crystal & space group & system & theory & remark & energy of formation [eV/atom] & measured \\
\hline
L12 PdAu3 & Pm-3m & - & r2SCAN & - & -0.1 & PdAu3 (alloy, Fm-3m): formation enthalpy = -32 kJ/mol (298 K, direct reaction calorimetry) \\
B1 MgSe & - & - & PBEsol & - & -1.3 & formation enthalpy = -1.41 eV/atom (NaCl type (B1), 298 K) \\
tetragonal Y$_{2}$Sc$_{4}$GaN$_{7}$ & I4mm & - & PET-OMAD-S+D3(BJ) (machine-learned potential) & - & -1.8 & - \\
trigonal Sr$_{3}$O$_{2}$S & P$\bar{3}$m1 & - & PBEsol & - & -2.5 & - \\
tetragonal BaPbTi$_{2}$O$_{6}$ & P4mm & - & MS2 & doubtful & -2.9 & - \\
cubic MgAl & Pm$\bar{3}$m & - & PBE & - & 0.1 & - \\
cubic Ca$_{3}$BiCl$_{3}$ & Pm$\bar{3}$m & - & PET-OMat-S+D3(BJ) (machine-learned potential) & - & -2.0 & - \\
trigonal Mn$_{3}$SeTe$_{2}$ & P$\bar{3}$m1 & - & PBEsol & - & 0.0 & - \\
Ba2GdTl10In & Immm & - & PBE+U & - & -0.2 & - \\
SbI$_{2}$ & - & sheet & r2SCAN & - & 0.0 & - \\
monoclinic ordered CdSnAs$_{0.5}$P$_{1.5}$ & Pc & - & r2SCAN+D3(BJ) & doubtful: it includes the strain energy of another functional's geometry & -0.1 & - \\
hexagonal InBN$_{2}$ & P$\bar{6}$m2 & - & LDA & - & 0.9 & - \\
Ta$_{3}$AlC$_{2}$ MAX phase & - & - & r2SCAN & - & -0.7 & - \\
MgGeO2 & P3m1 & - & PBEsol & - & -1.7 & - \\
monoclinic ordered AsSbSe$_{0.5}$Te$_{2.5}$ & Pm & - & r2SCAN+D3(BJ) & doubtful: it includes the strain energy of another functional's geometry & 0.0 & - \\
SnSiO4 & I41md & - & PBEsol & - & -2.2 & - \\
orthorhombic ordered In$_{0.25}$Ga$_{0.75}$N & Amm2 & - & PBE+D3 & - & -0.4 & - \\
cubic FeCoSi$_{4}$ & Fd$\bar{3}$m & - & PBE & - & -0.4 & - \\
rhombohedral Cs$_{2}$SeBr$_{3}$I$_{3}$ & R3m & - & LAK & doubtful: it includes the strain energy of another functional's geometry & -1.1 & - \\
cubic Cs$_{4}$TiSe$_{4}$ & P$\bar{4}$3m & - & PET-OMAD-S (machine-learned potential) & - & -1.2 & - \\
BePb2S2Se & P3m1 & - & PBE & - & -0.4 & - \\
orthorhombic TiNiGeSi & Pmn2$_{1}$ & - & SevenNet-0 (machine-learned potential) & - & -0.5 & - \\
orthorhombic CaFe$_{2}$OS$_{2}$ & Pmmn & - & PBEsol & - & -1.2 & - \\
tetragonal LiZnH$_{2}$ & P4/mmm & - & PET-OMAD-S (machine-learned potential) & - & 0.0 & - \\